Simulation summary

Compound  Symmetry  Functional  Result  experiment
CoNi3Si2  Pmc21  DFT-r2SCAN  longest distance from Co to its first shell of neighbours 2.668 Å  -
hexagonal tungsten carbide  P63mc  DFT-r2SCAN  volume 12.5 Å³ per atom  WC (P-6m2): volume = 10.32 Å³/atom (diffraction)